{"formula": "hexagonal MoSe2", "sg": "P-6m2", "case": "P = 2 GPa", "xc": "evGW0@PBEsol", "calculated bandgap energy [eV]": 1.2, "measured": "MoSe2 (2H, P63/mmc) at ambient pressure: band gap = 1.14 eV (single crystal, 300 K, photoluminescence)"}
{"formula": "monoclinic BaPd2S4", "sg": "P21/m", "case": "(001) in-plane biaxial strain of -1.6%", "xc": "HSE", "calculated bandgap energy [eV]": 1.7}